We ran OFR2 on cubic Ni (space group Fm3̄m, no. 225) (+0.5% (110) biaxial strain) and found that its volume is 10.5 Å³/atom. Experiment gives unstrained Ni (Fm-3m) a volume of 10.94 Å³/atom (diffraction).

When monoclinic La₄FeCuCo₂Ge₈ (space group Cm, no. 8) (-4.5% (001) biaxial strain) is calculated with r²SCAN, the volume is 18.4 Å³/atom.

We ran GGA-PBEsol on trigonal PdNi₇Ge₄ (space group P3̄m1, no. 164) and found that its volume is 11.8 Å³/atom.

We ran r²SCAN on orthorhombic PdSn₃ (space group Pmmn, no. 59) (-0.5% (001) biaxial strain) and found that its volume is 23.3 Å³/atom. Experimentally, unstrained PdSn3 (Cmce) has a volume of 22.45 Å³/atom (diffraction).

When tetragonal ScNbMnFe (space group P4₂/mmc, no. 131) (+4.5% (001) biaxial strain) is calculated with AM05, the volume is 15.0 Å³/atom.

We ran GGA-PBEsol on monoclinic RuMo₃ (space group P2₁/m, no. 11) and found that its volume is 15.0 Å³/atom.

We ran PET-OMat-S (machine-learned potential) on orthorhombic Au₆CdAs (space group Pmm2, no. 25) and found that its volume is 18.6 Å³/atom.

We ran PET-OMAD-S+D3(BJ) (machine-learned potential) on orthorhombic CSe₂ (space group Pbcn, no. 60) and found that its volume is 24.7 Å³/atom.

We ran r²SCAN on rhombohedral ZnSe (space group R3m, no. 160) and found that its volume is 22.7 Å³/atom. Experiment gives ZnSe (F-43m) a volume of 22.76 Å³/atom (diffraction).

We ran r²SCAN on B3AlN3As (space group Pmm2) and found that its volume is 10.1 Å³/atom.

We ran vdW-DF-cx on rhombohedral BaLa₂Ir (space group R3̄m, no. 166) (-0.5% (0001) biaxial strain) and found that its volume is 36.5 Å³/atom.

We ran r2SCAN+D3(BJ) on rhombohedral Nb₂GeSe₂ (space group R3̄m, no. 166) (-2.4% [11̄00] uniaxial strain) and found that its volume is 20.4 Å³/atom.